DFT results

At the HISS level, Sr4As2BrI [R-3m, #166] shows a K0 of 29 GPa.
At the optB88-vdW level, HfTiSn2 [P4/mmm, #123] (remark: doubtful: the cell is unstable against strain in DFT) shows a c11 of 77.92 GPa, a c12 of 123.5 GPa, a c13 of 70.58 GPa, a c33 of 141.3 GPa and a c44 of 19.51 GPa.
According to LDA, Ga6Se5S [Cm, #8] has an atomic volume of 23.2 Å^3/atom.
According to GGA-PBEsol, V5Pd [Cmmm, #65] has a density of states within about 0.2 eV of the Fermi energy of 0.899 states/eV per atom.
According to PET-OMat-S+D3(BJ) (machine-learned potential), Cd4Zn3S5Te2 [R3m, #160] (-1% biaxial strain parallel to (0001)) has an atomic volume of 24.6 Å^3/atom.
At the r²SCAN level, In2GaP3 [P3m1] shows a lowest zone-center optical phonon frequency (negative if imaginary) of 51.62 cm^-1, a mean κ_lat (T = 300 K) of 36.59 W/m·K, a phonon thermal conductivity perpendicular to the c-axis at 300 K of 36.90 W/m·K, a c-axis component of the lattice thermal conductivity tensor at 300 K of 35.97 W/m·K and an average κL at 300 K (isotopically pure) of 37.22 W/m·K.
According to r²SCAN, arsenic(III) oxide [P31c, #159] (7.5 GPa) has a volume change of -19.82 %.
According to r²SCAN, HfNi2Ge [P63/mmc, #194] has a density of 10.93 g/cc, an average nearest-neighbor distance ⟨dNN⟩ of 2.479 angstrom, a lattice constant a of 4.012 angstrom, a cell length c of 8.030 angstrom and a mean distance d_avg of the 8 nearest atoms from the Hf site of 2.673 angstrom.
At the MACE-MPA-0 (machine-learned potential) level, MnPd5 [P4/mmm, #123] (remark: not the ground state) shows an atomic volume of 15.4 Å^3/atom.
At the N12 level, BaNiZn [P63/mmc, #194] shows an enthalpy of formation of -0.01 eV/atom.
At the MACE-MPA-0 (machine-learned potential) level, CsTiO6Br [P312, #149] shows an atomic volume of 17.5 Å^3/atom.
At the LDA level, tin disulfide [Fd-3m, #227] (under uniaxial strain of -3.6% in the [001] direction, other dimensions fixed) (remark: without LO-TO splitting) shows a highest phonon wavenumber at q = 0 (without LO–TO splitting) of 328 cm^-1. Experiment gives unstrained SnS2 (P-3m1) a highest zone-centre phonon of 339 cm⁻¹ (single crystal, room-temperature far-infrared reflectivity).
According to LDA, CaAgSI [R-3m] (remark: without LO-TO splitting) has a highest phonon wavenumber at q = 0 (without LO–TO splitting) of 294 cm^-1.
According to r²SCAN, In3AlNSb3 [Amm2] (+3% shear strain between [010] and [001]) (remark: without LO-TO splitting) has a highest phonon wavenumber at q = 0 (without LO–TO splitting) of 448 cm^-1.
At the GGA-PBEsol level, LaPdGa6 [P4/mmm] shows a lattice constant a of 4.354 angstrom, a cell length c of 7.847 angstrom, a density of 7.410 g/cc and an average nearest-neighbor distance ⟨dNN⟩ of 2.611 angstrom. In experiments on it, a = 4.376, c = 7.923 Å (single crystal, single-crystal X-ray diffraction).
According to GGA-PBEsol, RuCu [Amm2, #38] has an enthalpy of formation of 0.26 eV/atom.
According to GW (G0W0 from r2SCAN), YAlN2 [P3m1, #156] (-3% uniaxial deformation along [1-100]) has a calculated band gap Eg of 2.73 eV.
According to PBEsol+DMFT, CoZn3Te4 [P-42m] has a largest screened d-shell local moment in the paramagnetic phase of 2.793 μ_B and a largest instantaneous d-electron local moment of 2.844 μ_B.
At the r²SCAN level, WMnAl [I4mm, #107] shows a density of 10.96 g/cc, an average nearest-neighbor distance ⟨dNN⟩ of 2.515 angstrom, a lattice constant a of 2.964 angstrom, a cell length c of 9.163 angstrom and a mean distance d_avg of the 13 nearest atoms from the W site of 2.736 angstrom.
At the WC level, IrPtAl2 [P4/mmm, #123] shows a density of states within about 0.2 eV of the Fermi energy of 0.210 states/eV per atom and a mean Fermi velocity ⟨vF⟩ of 10.04 10⁵ m/s.
At the r²SCAN level, K2AgOBr [P4/mmm, #123] shows an atomic volume of 24.6 Å^3/atom.
At the PET-OMat-S (machine-learned potential) level, BaMg2P2 [Fddd, #70] shows a mean κ_lat (T = 300 K) of 1.411 W/m·K and an average κL at 300 K (isotopically pure) of 1.425 W/m·K.
According to LDA, SrAu2GaSn [I-4m2, #119] has an enthalpy of formation of -0.57 eV/atom.
At the GGA-PBEsol level, MgGaTlSe2Te2 [C2] (+3% shear strain between [001] and [010]) shows a strain energy per atom of 1.504 meV atom⁻¹ and a shear stress component of 0.540 GPa.